Task: estimate the PBE result for Nb₈AsP₇ [C2, #5] (+1% uniaxial strain parallel to [100]).
Answer: volume 16.3 Å³ per atom

In the lab, Mo3Os (Pm-3n) shows a density of 13.1 g/cm³ (approximate) and a = 4.973 Å (A15).
Task: estimate the PBE result for A15 Mo3Os [Pm-3n].
Answer: density 12.81 g/cm³, mean distance to the nearest neighbour 2.566 Å, lattice constant a 4.985 Å and mean distance from the Mo site to its 14 nearest neighbours 2.897 Å

Experiment gives unstrained BaCd2P2 (P-3m1) a band gap of 1.46 eV (powder, photoluminescence).
Q: What does HSE06@PBE give for BaCd2P2 [P-3m1] (-2.4% biaxial strain in the (0001) plane, other dimensions held)?
A: The calculated smallest direct gap is 1.496 eV.

Q: What does Stillinger-Weber (force field) give for HgZnSe₂ [P3m1, #156]?
A: The shear modulus (Hill average) is 23.02 GPa, the Young's modulus (Hill average) is 61.15 GPa, the elastic constant C11 is 99.98 GPa, the elastic constant C12 is 47.06 GPa, the elastic constant C13 is 38.73 GPa and the elastic constant C33 is 87.14 GPa.

Q: What does PBE give for Ti₂NiSn [Ama2, #40]?
A: The volume is 16.6 Å³ per atom.

Q: What does PET-OMat-S (machine-learned potential) give for In₂Ga₈As₅Sb₅ [Cm, #8] (ε_biax = -2% in the (001) plane)?
A: The volume is 27.3 Å³ per atom.

Task: estimate the LDA result for InGa₃P₄ [R3m, #160] (+1.2% uniaxial strain parallel to [11̄00]).
Answer: volume 21.1 Å³ per atom

Task: estimate the PW91 result for a sheet of Zr3Cl4F2 (+1.5% uniaxial strain in its plane, at right angles to a shortest lattice vector).
Answer: hole mass (harmonic mean over directions) 0.525 m_e

Q: What does HSE06 give for ScTaO₄ [Cmmm, #65] (ε_biax = -2% in the (100) plane)?
A: The calculated band gap is 4.06 eV.

Q: What does HSE06 give for Mg₂Cd₂SeTe₃ [C2, #5]?
A: The calculated smallest direct gap is 2.300 eV.

Task: estimate the PBE result for BaMn₂As₄ [Fddd, #70].
Answer: magnetic moment 0.42 μB per atom

Q: What does PBEsol give for TaTiSi₄ [Amm2, #38]?
A: The volume is 14.3 Å³ per atom.